We ran DFT-r2SCAN on Ti4RuFe3 [I4/mmm, #139] and found that its volume is 13 Å³ per atom. We ran DFT-HSE06 on ordered SnS0.4Se0.4Te0.2 [R3m, #160] (under biaxial strain of +0.8% in the (10-10) plane) and found that its volume is 28 Å³ per atom. We ran DFT-PBEsol on Co2Ga3 [P-3m1, #164] and found that its volume is 13 Å³ per atom. When ordered Hf0.5Zr0.5Si2C3 [Cm, #8] (under biaxial strain of +1% in the (001) plane) is calculated with DFT-HSE06, the volume is 12 Å³ per atom. When beta-MoSi2 [P6222] (-0.5% uniaxial strain along [11-20]) is calculated with PET-MAD-S 1.6 (machine-learned potential), the volume is 13 Å³ per atom. Measurements on unstrained MoSi2 (I4/mmm) find a volume of 13.42 Å³/atom (diffraction). We ran DFT-HSE06 on AuRhGeS4 [Imma, #74] (under biaxial strain of -0.75% in the (100) plane) and found that its volume is 18 Å³ per atom. We ran DFT-r2SCAN on Sc5Sb4Se [I4/m, #87] and found that its volume is 25 Å³ per atom. When Ag2CeN2 [P-3m1, #164] is calculated with DFT-PBEsol, the volume is 15 Å³ per atom. When C11H24Cl6Tl2Te2 [P-1] is calculated with HSE06+D3, the volume is 14 Å³ per atom. We ran DFT-PBEsol on Ruddlesden–Popper LaLiTiO4 (at 9 GPa) and found that its volume is 12 Å³ per atom. In the lab, LaLiTiO4 (P4/nmm) at ambient pressure shows a volume of 12.28 Å³/atom (diffraction). When MnPt2Se6 [C2/m, #12] (ferromagnetic (110) planes stacked antiferromagnetically) is calculated with r2SCAN+rVV10, the volume is 22 Å³ per atom. When CSe2 [R-3c] (at 1 GPa) is calculated with rVV10, the volume is 26 Å³ per atom. We ran PET-OMat-S (machine-learned potential) on Pt3Pd4Sn [C2/m, #12] and found that its volume is 16 Å³ per atom. When Mn2Ir3Ge [P-3m1, #164] (at 6 GPa) is calculated with DFT-PBEsol, the volume is 13 Å³ per atom. When CuAl [Pm-3m, #221] is calculated with N12, the volume is 13 Å³ per atom. As measured, CuAl (C2/m) has a volume of 14.03 Å³/atom (diffraction). We ran HSE06+D3 on ordered In0.5Ga0.5S [P3m1, #156] and found that its volume is 24 Å³ per atom. We ran rev-vdW-DF2 on Ca2N [R-3m, #166] and found that its volume is 24 Å³ per atom. Measurements on it find a volume of 24.02 Å³/atom (298 K, diffraction). We ran DFT-HSE06 on ScNbO4 [P-4m2] and found that its volume is 10 Å³ per atom. When ordered Cu5Al0.5In0.5 [P-62m, #189] (under biaxial strain of +2% in the (0001) plane) is calculated with PET-OMat-S (machine-learned potential), the volume is 13 Å³ per atom. When SrAuAs [P-6m2, #187] (under biaxial strain of -2.4% in the (0001) plane) is calculated with HSE03+SOC, the volume is 24 Å³ per atom. When BaCu2O2 [I41/amd, #141] (under biaxial strain of -3% in the (110) plane) is calculated with DFT-PBEsol, the volume is 16 Å³ per atom. Experiment gives unstrained BaCu2O2 (I41/amd) a volume of 16.48 Å³/atom (diffraction). When Si2GeC3 [Cm] (Cm order with 33% unlike pairs) is calculated with DFT-PBEsol, the volume is 11 Å³ per atom. We ran r2SCAN+rVV10 on Mg3La3NiPd2 [P-62m, #189] and found that its volume is 23 Å³ per atom. When Y5Cu4Ga [P4/mmm] is calculated with MACE-MPA-0 (machine-learned potential), the volume is 22 Å³ per atom.